Calculated properties

When Sc4InN5 (I4/mmm) (+3% uniaxial strain along [110]) is calculated with DFT-PBEsol, the lattice parameter a is 3.223 Å, the cell parameter along the c axis is 22.50 Å, the density ρ is 5.184 g/cc, the mean NN distance is 2.209 Å, the shortest Sc–X distance (X in the first shell) is 2.184 Å and the longest center-to-vertex distance in the Sc coordination polyhedron is 2.320 Å. We ran DFT-PBEsol on PtAu (P4/mmm, No. 123) ((110) plane strained biaxially by -0.5%) and found that its lattice parameter a is 2.817 Å, its cell parameter along the c axis is 4.012 Å, its density ρ is 20.46 g/cc, its mean NN distance is 2.817 Å, its shortest Au–X distance (X in the first shell) is 2.817 Å and its longest center-to-vertex distance in the Au coordination polyhedron is 2.836 Å. When W$_{3}$Mo$_{5}$N$_{8}$ (P-6m2, No. 187) (under an applied pressure of 5 GPa) is calculated with DFT (r2SCAN), the lattice parameter a is 2.834 Å, the cell parameter along the c axis is 22.90 Å, the density ρ is 11.92 g/cc, the mean NN distance is 2.151 Å, the shortest Mo–X distance (X in the first shell) is 2.129 Å and the longest center-to-vertex distance in the Mo coordination polyhedron is 2.206 Å. We ran PBE+U on Ca$_{5}$Fe$_{4}$NO$_{13}$ (Pm, No. 6) and found that its lattice parameter a is 8.860 Å, its lattice constant b is 3.538 Å, its cell parameter along the c axis is 9.150 Å and its lattice angle β of the conventional cell is 91.10 °. We ran DFT-PBE on rhombohedral Sb (R-3m, No. 166) and found that its lattice parameter a is 4.377 Å, its cell parameter along the c axis is 11.53 Å, its density ρ is 6.345 g/cc, its mean NN distance is 2.950 Å, its shortest Sb–X distance (X in the first shell) is 2.950 Å and its longest center-to-vertex distance in the Sb coordination polyhedron is 2.950 Å. As measured, Sb (R-3m) has a = 4.307, c = 11.273 Å (rhombohedral, hexagonal axes) and a density of 6.69 g/cm³ (300 K). We ran rev-vdW-DF2 on CuFeI$_{4}$ (Cm, No. 8) ((001) plane strained biaxially by -1.5%) and found that its lattice parameter a is 6.974 Å, its lattice constant b is 3.800 Å, its cell parameter along the c axis is 13.36 Å, its density ρ is 5.890 g/cc, its mean NN distance is 2.714 Å and its shortest I–X distance (X in the first shell) is 2.655 Å. When WC$_{3}$O$_{8}$ (C2, No. 5) (under an applied pressure of 8 GPa) is calculated with DFT-PBEsol, the lattice parameter a is 5.406 Å, the lattice constant b is 5.899 Å, the cell parameter along the c axis is 6.575 Å, the density ρ is 5.513 g/cc, the mean NN distance is 1.429 Å and the shortest W–X distance (X in the first shell) is 1.949 Å. We ran DFT-PBEsol on ZrTiNbN3 (Imm2) (-2.4% biaxial strain in the (001) plane) and found that its lattice parameter a is 3.017 Å, its lattice constant b is 4.288 Å, its cell parameter along the c axis is 9.517 Å, its density ρ is 7.392 g/cc, its mean NN distance is 2.127 Å and its shortest Ti–X distance (X in the first shell) is 2.088 Å. We ran DFT-PBE on Zr2AlN (P63/mmc) (-1% biaxial strain in the (0001) plane) and found that its lattice parameter a is 3.221 Å, its cell parameter along the c axis is 14.52 Å, its density ρ is 5.687 g/cc, its mean NN distance is 2.444 Å, its shortest N–X distance (X in the first shell) is 2.261 Å and its longest center-to-vertex distance in the N coordination polyhedron is 2.261 Å. When SrSnS3 (P63/mmc) is calculated with DFT-PBEsol, the lattice parameter a is 6.701 Å, the cell parameter along the c axis is 6.238 Å, the density ρ is 4.141 g/cc and the mean NN distance is 2.701 Å. We ran DFT (r2SCAN) on Sn$_{2}$SiGeO$_{8}$ (Pmmm, No. 47) and found that its lattice parameter a is 3.002 Å, its lattice constant b is 6.398 Å, its cell parameter along the c axis is 6.521 Å, its density ρ is 6.181 g/cc, its mean NN distance is 1.901 Å and its shortest Sn–X distance (X in the first shell) is 1.969 Å. When MnAl6 (Cmcm) (+2.25% biaxial strain in the (001) plane) is calculated with DFT-PBE, the lattice parameter a is 7.695 Å, the lattice constant b is 6.599 Å, the cell parameter along the c axis is 8.708 Å, the density ρ is 3.257 g/cc, the mean NN distance is 2.522 Å and the shortest Al–X distance (X in the first shell) is 2.452 Å. In experiments on MnAl6 (Cmcm), a = 7.552, b = 6.498, c = 8.87 Å (on the paper's own axes). In experiments on unstrained MnAl6 (Cmcm), the density is 3.307 g/cm³ (X-ray). When Ni3Al4 (C2/m) is calculated with DFT-PBEsol, the lattice parameter a is 11.24 Å, the lattice constant b is 3.843 Å, the cell parameter along the c axis is 4.770 Å, the density ρ is 4.810 g/cc, the mean NN distance is 2.394 Å and the lattice angle β of the conventional cell is 107.9 °. We ran DFT-PBEsol on Ga$_{2}$AlP$_{3}$ (P3m1, No. 156) and found that its lattice parameter a is 3.853 Å, its cell parameter along the c axis is 9.438 Å, its density ρ is 3.548 g/cc and its mean NN distance is 2.357 Å. When Nd6Co2Sn (Immm) is calculated with DFT-PBE, the lattice parameter a is 9.625 Å, the lattice constant b is 10.09 Å and the cell parameter along the c axis is 10.34 Å. When Cu$_{2}$AlSb (Pmn2$_{1}$, No. 31) is calculated with DFT-PBE, the lattice parameter a is 4.090 Å, the lattice constant b is 6.593 Å, the cell parameter along the c axis is 5.039 Å, the density ρ is 6.741 g/cc, the mean NN distance is 2.559 Å and the shortest Al–X distance (X in the first shell) is 2.520 Å. When Pb7Bi4Se13 (C2/m) (+0.5% uniaxial strain along [100]) is calculated with DFT-PBEsol, the lattice parameter a is 14.07 Å, the lattice constant b is 4.198 Å, the cell parameter along the c axis is 23.40 Å, the density ρ is 8.017 g/cc, the mean NN distance is 2.891 Å and the shortest Se–X distance (X in the first shell) is 2.775 Å. Experimentally, Pb7Bi4Se13 (C2/m) has a = 13.991, b = 4.262, c = 23.432 Å (300 K, on the paper's own axes). Experimentally, unstrained Pb7Bi4Se13 (monoclinic, C2/m) has a density of 8.06 g/cm³ (single crystal, 100 K, X-ray density). When ScInAl$_{2}$N$_{4}$ (P3m1, No. 156) ((11-20) plane strained biaxially by -0.75%) is calculated with DFT-PBE, the lattice parameter a is 3.319 Å, the cell parameter along the c axis is 10.68 Å, the density ρ is 4.366 g/cc, the mean NN distance is 1.953 Å, the shortest In–X distance (X in the first shell) is 2.098 Å and the longest center-to-vertex distance in the In coordination polyhedron is 2.215 Å. When W$_{3}$Mo$_{4}$ (R3m, No. 160) is calculated with DFT-PBEsol, the lattice parameter a is 2.973 Å, the cell parameter along the c axis is 43.66 Å, the density ρ is 13.94 g/cc and the mean NN distance is 2.690 Å. We ran PBE+D3(BJ) on ZrCl (R-3m) and found that its lattice parameter a is 3.402 Å, its cell parameter along the c axis is 26.54 Å, its density ρ is 4.743 g/cc and its mean NN distance is 2.624 Å. When it is measured, a = 3.42 Å (rhombohedral). We ran DFT-PBEsol on CoPt$_{2}$NiAl$_{4}$ (I4mm, No. 107) ((001) plane strained biaxially by -1%) and found that its lattice parameter a is 3.991 Å, its cell parameter along the c axis is 13.05 Å, its density ρ is 9.836 g/cc, its mean NN distance is 2.511 Å, its shortest Al–X distance (X in the first shell) is 2.485 Å and its longest center-to-vertex distance in the Al coordination polyhedron is 3.291 Å. When Pb$_{8}$S$_{3}$Se$_{5}$ (Pm, No. 6) is calculated with rev-vdW-DF2, the lattice parameter a is 4.306 Å, the lattice constant b is 8.611 Å, the cell parameter along the c axis is 12.21 Å, the density ρ is 7.881 g/cc, the mean NN distance is 3.010 Å and the lattice angle β of the conventional cell is 90.01 °. We ran DFT-PBE on Er3FeSi3 (C2/m) and found that its lattice parameter a is 10.40 Å, its lattice constant b is 4.129 Å, its cell parameter along the c axis is 13.38 Å and its lattice angle β of the conventional cell is 111.1 °. When CdMgC$_{2}$S$_{6}$ (R-3, No. 148) ((0001) plane strained biaxially by -0.5%) is calculated with DFT (r2SCAN), the lattice parameter a is 5.910 Å, the cell parameter along the c axis is 18.99 Å, the density ρ is 3.062 g/cc, the mean NN distance is 1.891 Å, the shortest Mg–X distance (X in the first shell) is 2.582 Å and the longest center-to-vertex distance in the Mg coordination polyhedron is 2.582 Å. We ran DFT-PBE on MgCl$_{2}$ (P4$_{2}$/mnm, No. 136) and found that its lattice parameter a is 6.014 Å, its cell parameter along the c axis is 3.731 Å, its density ρ is 2.343 g/cc, its mean NN distance is 2.499 Å, its shortest Cl–X distance (X in the first shell) is 2.499 Å and its longest center-to-vertex distance in the Cl coordination polyhedron is 2.589 Å. As measured, MgCl2 (rhombohedral, R-3m) has a density of 2.32 g/cm³. When Mg$_{4}$CdZnO$_{6}$ (P2/m, No. 10) (under an applied pressure of 16 GPa) is calculated with DFT-PBEsol, the lattice parameter a is 5.136 Å, the lattice constant b is 2.958 Å, the cell parameter along the c axis is 7.311 Å, the density ρ is 5.547 g/cc, the mean NN distance is 2.058 Å and the shortest Zn–X distance (X in the first shell) is 2.129 Å. We ran DFT-PBEsol on Li$_{2}$AgSn (F-43m, No. 216) (under an applied pressure of 20 GPa) and found that its lattice parameter a is 6.037 Å, its density ρ is 7.258 g/cc, its mean NN distance is 2.614 Å, its shortest Ag–X distance (X in the first shell) is 2.614 Å, its longest center-to-vertex distance in the Ag coordination polyhedron is 2.614 Å and its (V − V$_{0}$)/V$_{0}$ is -19.49 %. In the lab, Li2AgSn (F-43m) at ambient pressure shows a = 6.552 Å (Li2EX series). We ran DFT-PBEsol on BaZnF$_{4}$ (R-3m, No. 166) (under an applied pressure of 5 GPa) and found that its lattice parameter a is 4.039 Å, its density ρ is 5.506 g/cc, its mean NN distance is 2.190 Å, its shortest Ba–X distance (X in the first shell) is 2.547 Å, its longest center-to-vertex distance in the Ba coordination polyhedron is 2.561 Å and its (V − V$_{0}$)/V$_{0}$ is -5.493 %. We ran DFT-PBEsol on In$_{2}$CdO$_{4}$ (I4/mmm, No. 139) (under an applied pressure of 4 GPa) and found that its lattice parameter a is 4.019 Å, its cell parameter along the c axis is 10.88 Å, its density ρ is 7.672 g/cc, its mean NN distance is 2.148 Å and its average distance from the In site to its 4 nearest neighbors is 2.251 Å. Experiment gives In2CdO4 (spinel, Fd-3m) at ambient pressure a density of 6.92 g/cm³ (powder). When Pt$_{2}$Pd$_{4}$GeSi$_{2}$ (Amm2, No. 38) (uniaxially strained by -0.8% along [001]) is calculated with DFT-PBE, the lattice parameter a is 3.633 Å, the lattice constant b is 11.06 Å, the cell parameter along the c axis is 6.717 Å, the density ρ is 11.62 g/cc, the mean NN distance is 2.473 Å and the shortest Pt–X distance (X in the first shell) is 2.378 Å. We ran DFT-PBEsol on AgCrO$_{2}$ (C2/m, No. 12) ((100) plane strained biaxially by -2%) and found that its lattice parameter a is 5.035 Å, its lattice constant b is 2.906 Å, its cell parameter along the c axis is 6.304 Å, its density ρ is 7.048 g/cc, its mean NN distance is 1.988 Å and its shortest Ag–X distance (X in the first shell) is 2.080 Å. Experimentally, unstrained AgCrO2 (delafossite type, R-3m) has a density of 6.63 g/cm³. We ran DFT-PBEsol on TaVH (Cm) (+1.5% biaxial strain in the (001) plane) and found that its lattice parameter a is 4.671 Å, its lattice constant b is 3.270 Å, its cell parameter along the c axis is 4.375 Å, its density ρ is 11.57 g/cc, its mean NN distance is 1.836 Å and its shortest H–X distance (X in the first shell) is 1.768 Å.